According to RPBE, FeCo$_{2}$Pt$_{2}$ (I4/mmm) (lattice fixed to that of FeCo$_{2}$Ni$_{2}$) has a magnetic moment of 1.21 μB/atom.

At the DFT (PBEsol) level, AgCuGa$_{2}$Se$_{4}$ (I$\bar{4}$) (remark: doubtful: the gap is so narrow that the bands may be crossed or inverted) shows a calculated direct gap E$_{g}$,dir of 0.119 eV.

According to LAK, Co (Fm-3m) has a Debye temperature from elastic constants of 490.5 K. Measurements on it find a Debye temperature of 410 K (cubic).

At the PET-OMat-S (machine-learned potential) level, β-MoGe$_{2}$ (I4/mmm) (+0.5% (001) biaxial strain) shows a mean atomic volume of 15.5 Å3/atom. As measured, unstrained MoGe2 (Pnma) has a volume of 15.65 Å³/atom (diffraction).

According to optB86b-vdW, cubic perovskite BaTiO$_{3}$ has a ΔH$_{f}$ of -3.36 eV atom⁻¹. Measurements on BaTiO3 (P4mm) find a formation enthalpy of -1659.8 kJ/mol (298 K).

At the DFT (r2SCAN) level, ZnB4Ge (Pmmm) (on the lattice of ZnB4Pb) shows an average DOS within approximately ±0.2 eV of the Fermi level of 0.271 states/eV per atom.

At the DFT (r2SCAN) level, BaS (F-43m) shows a mean atomic volume of 43.5 Å3/atom. Experiment gives BaS (Fm-3m) a volume of 32.58 Å³/atom (diffraction).

At the DFT (PBEsol) level, YGa$_{2}$AlN$_{4}$ (Pm) shows a mean atomic volume of 12.6 Å3/atom.

At the DFT (PBEsol) level, Ga$_{6}$SbBi$_{5}$ (Pmm2) (uniaxial strain ∥ [100]: +1.6%) shows an average DOS within approximately ±0.4 eV of the Fermi level of 0.102 states/eV per atom, an E$_{strained}$ − E$_{unstrained}$ of 1.451 meV/atom and a σ$_{uniaxial}$ (tensile > 0) of 0.883 GPa.

At the HSE06@PBE level, AgInI2 (I4/mcm) (-1% biaxial strain in the (110) plane) shows a calculated direct gap E$_{g}$,dir of 1.195 eV.

At the DFT (PBEsol) level, Sb$_{2}$GaPAs$_{2}$ (Imm2) (lattice fixed to that of In$_{2}$GaPAs$_{2}$) shows an average DOS within approximately ±0.2 eV of the Fermi level of 0.463 states/eV per atom.

At the DFT (r2SCAN) level, Hf6TaC4N3 (R3m) shows a ΔH$_{f}$ of -1.36 eV atom⁻¹.

At the MACE-MPA-0+D3(BJ) (machine-learned potential) level, ordered GaP$_{0.5}$Sb$_{0.5}$ (P$\bar{4}$m2) shows a mean atomic volume of 24.1 Å3/atom.

At the DFT (r2SCAN) level, chalcopyrite-type ZnGeP$_{2}$ shows a mean atomic volume of 19.9 Å3/atom. Experiment gives it a volume of 20.05 Å³/atom (diffraction).

At the PET-OMat-S (machine-learned potential) level, TiWCu4 (F-43m) (remark: without LO-TO splitting) shows a highest-frequency Γ mode without LO–TO splitting of 361 1/cm.

At the DFT (PBE) level, GeTiO$_{3}$ (Amm2) (at 16 gigapascals) shows a mean atomic volume of 11.1 Å3/atom.

According to DFT (PBEsol), HfZr$_{2}$O$_{6}$ (Immm) (at 12 gigapascals) has a maximum distance from O to its first-shell neighbors of 2.164 Å and a (V − V$_{0}$)/V$_{0}$ of -4.131 %.

At the DFT (LDA) level, bct Sn (I4/mmm) shows a density ρ of 7.667 g/cm³, an average distance from each atom to its closest neighbor of 3.247 Å, an a-axis length of 3.491 Å, a lattice constant c of 4.219 Å and an average Sn-site bond length (12 nearest neighbors) of 3.328 Å. Measurements on it find a = 3.182, c = 5.831 Å (diffraction). Measurements on Sn (β (white), I41/amd) find a density of 7290 kg/m³ (293 K).

At the DFT (LDA) level, GaBNP (P$\bar{6}$m2) shows a mean atomic volume of 14.6 Å3/atom.

According to WC, Ni (Fm$\bar{3}$m) has a mean atomic volume of 10.5 Å3/atom. As measured, it has a volume of 10.94 Å³/atom (293 K, diffraction).

According to DFT (r2SCAN), InAlO$_{3}$ (R$\bar{3}$) has an a-axis length of 5.098 Å, a lattice constant c of 14.03 Å, a density ρ of 5.988 g/cm³ and an average distance from each atom to its closest neighbor of 1.935 Å.

At the DFT (PBEsol) level, ordered GaP$_{0.5}$As$_{0.5}$ (F$\bar{4}$3m) shows a mean atomic volume of 21.3 Å3/atom.

According to DFT (PBE), WTiMo₂Se₈ (No. 6) (remark: doubtful: it includes the strain energy of another functional's geometry) has a ΔH$_{f}$ of -0.61 eV atom⁻¹.

According to DFT (LDA), VSi (Fm-3m) has a mean atomic volume of 13.8 Å3/atom.